DFT results

Na4GaI5 (C2/m) was studied in DFT-HSE06, where its volume equals 34.8 Å³/atom.
AlNbO4 (I41md) was studied in DFT-r2SCAN, where its volume equals 10.3 Å³/atom.
Within DFT-r2SCAN, Sr5Au4Ge (P4/mmm) is found to have a volume of 27.8 Å³/atom.
fluorite-type cobalt disilicide was studied in r2SCAN+rVV10, where its volume equals 12.4 Å³/atom. When it is measured, the volume is 12.87 Å³/atom (diffraction).
Within WC, Cd4SeSPo2 (I-4) is found to have a volume of 31.7 Å³/atom.
Within PET-MAD-S 1.6 (machine-learned potential), MgBaPH (P3m1) is found to have a volume of 21.4 Å³/atom.
Ag3AuZn (Cm) was studied in DFT-PBEsol, where its volume equals 16.2 Å³/atom.
Within DFT-PBEsol, Cu2CaAs2 (P4/nmm) is found to have a volume of 17.2 Å³/atom.
KHBr2 (I4/mcm) was studied in DFT-HSE06, where its volume equals 28.9 Å³/atom.
Within SevenNet-l3i5 (machine-learned potential), Ti4MgN5 (Immm) is found to have a volume of 9.7 Å³/atom.
Within HSE06+D3, PtSnTi2Se8 (C2/m) is found to have a volume of 23.2 Å³/atom.
Within DFT-PBEsol, VTiRb4F10 (C2/m) is found to have a volume of 18.3 Å³/atom.
In6Ir4Sr (I-42m) was studied in PET-OMat-S (machine-learned potential), where its volume equals 22.8 Å³/atom.
chalcopyrite silver thioaluminate was studied in DFT-HSE06, where its volume equals 21.3 Å³/atom. Measurements on it find a volume of 20.80 Å³/atom (diffraction).
IrTbSi3 (I4mm) was studied in DFT-PBEsol, where its volume equals 16.8 Å³/atom.
Within DFT-PBEsol, SnAg2BeTeS3 (P1) is found to have a volume of 22.5 Å³/atom.
Within MACE-MPA-0 (machine-learned potential), P-AlTi3C is found to have a volume of 14.3 Å³/atom.
In2TeMoO8 (Cmmm) was studied in r2SCAN+SOC, where its volume equals 12.3 Å³/atom.
FeCr2 (Fmmm) was studied in DFT-PBEsol, where its volume equals 11.0 Å³/atom.
Bi3CuSiSe7 (P63) was studied in DFT-r2SCAN, where its volume equals 26.5 Å³/atom.
Within DFT-HSE06, Cd2MgSe3 (P-3m1) is found to have a volume of 22.2 Å³/atom.
Within HSE03, NaGe6 (Cmcm) is found to have a volume of 22.5 Å³/atom.
HgCdS2 (P3m1) was studied in DFT-PBEsol, where its volume equals 25.0 Å³/atom.
Within PET-OMat-S (machine-learned potential), HfZrAsP (P-6m2) is found to have a volume of 19.2 Å³/atom.
Pt6CoFe (Fm-3m) was studied in EAM (force field), where its volume equals 13.9 Å³/atom.
SnWS3Te (Imm2) was studied in DFT-r2SCAN, where its volume equals 26.9 Å³/atom.
Ir3TiHfSc2 (Cm) was studied in DFT-PBEsol, where its volume equals 17.9 Å³/atom.
Zn2PtTi5 (I4/mmm) was studied in MACE-MPA-0 (machine-learned potential), where its volume equals 15.9 Å³/atom.
Within SCAN+rVV10, BaGaAlS4 (P4/nbm) is found to have a volume of 25.3 Å³/atom.
Within r2SCAN+rVV10, Sc3AlN4 (P-43m) is found to have a volume of 13.3 Å³/atom.
Within DFT-r2SCAN, Fe5Mn2 (P-1) is found to have a volume of 12.7 Å³/atom.
Ti3PbO7 (P2_1/m) was studied in DFT-PBEsol, where its volume equals 12.1 Å³/atom.